DFT results

MnFeNi (space group Cm) by MEAM (force field) -> polycrystalline shear modulus in the Voigt-Reuss-Hill approximation 55.14 GPa, VRH-averaged elastic modulus E 148.8 GPa, νH 0.349, isotropic aggregate VP 5.457 km s⁻¹, transverse wave speed cT in a polycrystalline solid 2.628 km s⁻¹, Debye temperature from elastic constants 386.9 K [experiment: MnFeNi (alloy, Fm-3m): shear modulus = 76.1 GPa (293 K)]
ordered InAl0.5Ga0.5Se3 (space group P1) by MACE-MPA-0 (machine-learned potential) -> polycrystalline shear modulus in the Voigt-Reuss-Hill approximation 14.52 GPa, VRH-averaged elastic modulus E 36.09 GPa, νH 0.243, isotropic aggregate VP 3.050 km s⁻¹, transverse wave speed cT in a polycrystalline solid 1.778 km s⁻¹, Debye temperature from elastic constants 191.3 K
In3GaTeSe3 (space group P3m1) by PET-OMat-S+D3(BJ) (machine-learned potential) -> polycrystalline shear modulus in the Voigt-Reuss-Hill approximation 14.06 GPa, VRH-averaged elastic modulus E 36.06 GPa, second-order elastic constant C11 61.75 GPa, second-order elastic constant C12 21.84 GPa, second-order elastic constant C13 12.93 GPa, second-order elastic constant C33 39.08 GPa
Ru4SnSi3 (space group R3) by MACE-MPA-0 (machine-learned potential) -> polycrystalline shear modulus in the Voigt-Reuss-Hill approximation 92.12 GPa, VRH-averaged elastic modulus E 232.7 GPa, second-order elastic constant C11 321.5 GPa, second-order elastic constant C12 118.3 GPa, second-order elastic constant C13 84.89 GPa, second-order elastic constant C33 264.9 GPa
wurtzite Si0.5Ge0.5 (space group P63mc) by PET-MAD-S 1.6 (machine-learned potential) -> polycrystalline shear modulus in the Voigt-Reuss-Hill approximation 49.00 GPa, VRH-averaged elastic modulus E 122.1 GPa, total energy with respect to the P-3m1 structure 3.90 meV per atom
In2NP (space group P-4m2) by vdW-DF-C09 -> polycrystalline shear modulus in the Voigt-Reuss-Hill approximation 32.77 GPa, VRH-averaged elastic modulus E 87.07 GPa, second-order elastic constant C11 141.5 GPa, second-order elastic constant C12 46.41 GPa, second-order elastic constant C13 69.55 GPa, second-order elastic constant C33 108.7 GPa
epsilon-FeSi-type nickel monosilicide by MACE-MPA-0 (machine-learned potential) -> polycrystalline shear modulus in the Voigt-Reuss-Hill approximation 65.35 GPa, VRH-averaged elastic modulus E 175.7 GPa, second-order elastic constant C11 271.4 GPa, second-order elastic constant C12 146.9 GPa, second-order elastic constant C44 67.48 GPa [experiment: NiSi (Pnma): Young's modulus = 132 GPa (average in polycrystalline thin film)]
Zr6CAs5 (space group C2/m) by SevenNet-l3i5 (machine-learned potential) -> polycrystalline shear modulus in the Voigt-Reuss-Hill approximation 44.36 GPa, VRH-averaged elastic modulus E 117.1 GPa
TaW3Si3Ge (space group Pmm2) by PET-MAD-S 1.6 (machine-learned potential) -> polycrystalline shear modulus in the Voigt-Reuss-Hill approximation 60.57 GPa, VRH-averaged elastic modulus E 164.7 GPa
cubic PbHfO3 (space group Pm-3m) by DFT-PBEsol -> polycrystalline shear modulus in the Voigt-Reuss-Hill approximation 92.81 GPa, VRH-averaged elastic modulus E 237.9 GPa, second-order elastic constant C11 357.8 GPa, second-order elastic constant C12 93.15 GPa, second-order elastic constant C44 72.96 GPa
ordered Sn0.2Ge0.7Si0.1 (space group R3m) by MACE-MPA-0 (machine-learned potential) -> polycrystalline shear modulus in the Voigt-Reuss-Hill approximation 28.95 GPa, VRH-averaged elastic modulus E 75.35 GPa, second-order elastic constant C11 107.6 GPa, second-order elastic constant C12 44.76 GPa, second-order elastic constant C13 36.75 GPa, second-order elastic constant C33 117.3 GPa
tantalum arsenide (space group Fm-3m) by PET-OMat-S (machine-learned potential) -> polycrystalline shear modulus in the Voigt-Reuss-Hill approximation 45.73 GPa, VRH-averaged elastic modulus E 124.8 GPa, total energy with respect to the I41md structure 569.5 meV per atom, νH 0.364
Al8P7As (space group Cm) by MACE-MPA-0+D3(BJ) (machine-learned potential) -> polycrystalline shear modulus in the Voigt-Reuss-Hill approximation 42.87 GPa, VRH-averaged elastic modulus E 112.7 GPa, νH 0.315, theoretical Vickers hardness (Hv, empirical model) 6.473 GPa, isotropic aggregate VP 7.842 km s⁻¹, transverse wave speed cT in a polycrystalline solid 4.076 km s⁻¹
Na3AuCl4 (space group I4/mmm) by PET-OMat-S (machine-learned potential) -> polycrystalline shear modulus in the Voigt-Reuss-Hill approximation 10.02 GPa, VRH-averaged elastic modulus E 26.99 GPa, second-order elastic constant C11 48.00 GPa, second-order elastic constant C12 21.41 GPa, second-order elastic constant C13 23.86 GPa, second-order elastic constant C33 34.09 GPa
ordered Sn0.125Si0.875 (space group Pmm2), with the lattice vectors of GeSi7 by GFN1-xTB (tight binding) -> polycrystalline shear modulus in the Voigt-Reuss-Hill approximation 39.32 GPa, VRH-averaged elastic modulus E 104.1 GPa, νH 0.324, isotropic aggregate VP 7.172 km s⁻¹, transverse wave speed cT in a polycrystalline solid 3.658 km s⁻¹, Debye temperature from elastic constants 433.7 K
zinc-blende InP (space group F-43m) by GFN1-xTB (tight binding) -> polycrystalline shear modulus in the Voigt-Reuss-Hill approximation 25.82 GPa, VRH-averaged elastic modulus E 68.76 GPa, second-order elastic constant C11 91.22 GPa, second-order elastic constant C12 56.42 GPa, second-order elastic constant C44 33.64 GPa, νH 0.332 [experiment: shear modulus = 33 GPa, Young's modulus = 86 GPa, C11 = 101.1 GPa (zincblende, 300 K), C12 = 57.6 GPa (single crystal, 298 K), C44 = 46 GPa (single crystal, 298 K), Poisson's ratio = 0.369 (zincblende, single crystal, 300 K, stress and transverse strain within {111} plane, from measured elastic constants, ultrasonic wave velocities)]
sodium fluoride (space group F-43m) by PET-MAD-S 1.6 (machine-learned potential) -> polycrystalline shear modulus in the Voigt-Reuss-Hill approximation 6.56 GPa, VRH-averaged elastic modulus E 18.57 GPa, total energy with respect to the NaCl-type structure 139.3 meV per atom, νH 0.415 [experiment: NaF (Fm-3m): shear modulus = 31 GPa (polycrystal, 298 K), Young's modulus = 76 GPa, Poisson's ratio = 0.24]
Zr2Ta3C5 (space group R-3m) by MACE-MPA-0 (machine-learned potential) -> polycrystalline shear modulus in the Voigt-Reuss-Hill approximation 206.5 GPa, VRH-averaged elastic modulus E 511.9 GPa, second-order elastic constant C11 591.8 GPa, second-order elastic constant C12 184.2 GPa, second-order elastic constant C13 205.2 GPa, second-order elastic constant C33 578.6 GPa
ordered Na0.5Li2.5Bi (space group P3m1), with the lattice vectors of NaLi5Sb2 by DFT-PBEsol -> polycrystalline shear modulus in the Voigt-Reuss-Hill approximation 21.04 GPa, VRH-averaged elastic modulus E 51.59 GPa, second-order elastic constant C11 72.78 GPa, second-order elastic constant C12 19.97 GPa, second-order elastic constant C13 8.09 GPa
Pd2Ni2PtSi3 (space group Pm) by PET-OMat-S (machine-learned potential) -> polycrystalline shear modulus in the Voigt-Reuss-Hill approximation 33.98 GPa, VRH-averaged elastic modulus E 94.62 GPa
gallium antimonide-I by PBEsol+D3 -> polycrystalline shear modulus in the Voigt-Reuss-Hill approximation 30.67 GPa, VRH-averaged elastic modulus E 76.73 GPa, second-order elastic constant C11 79.86 GPa, second-order elastic constant C12 37.04 GPa, second-order elastic constant C44 39.03 GPa, νH 0.251 [experiment: shear modulus = 34.2 GPa (isotropic average of measured elastic constants), Young's modulus = 76 GPa (cubic, 298 K), C11 = 88.87 GPa (single crystal, 293 K, ultrasonic), C12 = 41.2 GPa (single crystal, 298 K, adiabatic), C44 = 43.16 GPa (single crystal, 298 K), Poisson's ratio = 0.248 (isotropic average of measured elastic constants)]
ZrAs (space group Fm-3m) by SevenNet-0 (machine-learned potential) -> polycrystalline shear modulus in the Voigt-Reuss-Hill approximation 43.68 GPa, VRH-averaged elastic modulus E 117.7 GPa, second-order elastic constant C11 259.7 GPa, second-order elastic constant C12 62.10 GPa, second-order elastic constant C44 23.47 GPa, νH 0.347
rutile nickel(II) fluoride by DFT-PBEsol (remark: not the ground state; doubtful) -> polycrystalline shear modulus in the Voigt-Reuss-Hill approximation 26.90 GPa, VRH-averaged elastic modulus E 75.59 GPa, νH 0.405, isotropic aggregate VP 5.860 km s⁻¹, transverse wave speed cT in a polycrystalline solid 2.344 km s⁻¹, Debye temperature from elastic constants 356.2 K [experiment: shear modulus = 45.2 GPa (single crystal, Voigt-Reuss-Hill average of measured single-crystal constants), Poisson's ratio = 0.331 (rutile, 300 K, Hill average from single-crystal elastic constants, ultrasonic pulse), longitudinal speed of sound = 6.147 km/s (rutile, 300 K, isotropic Hill average from single-crystal elastic constants, ultrasonic pulse), transverse speed of sound = 3.088 km/s (rutile, 300 K, isotropic Hill average from single-crystal elastic constants, ultrasonic pulse), Debye temperature = 459 K (single crystal, from elastic constants)]
ordered MgS0.5Se0.25Te0.25 (space group Cmmm) by PET-OMAD-S (machine-learned potential) -> polycrystalline shear modulus in the Voigt-Reuss-Hill approximation 40.50 GPa, VRH-averaged elastic modulus E 100.8 GPa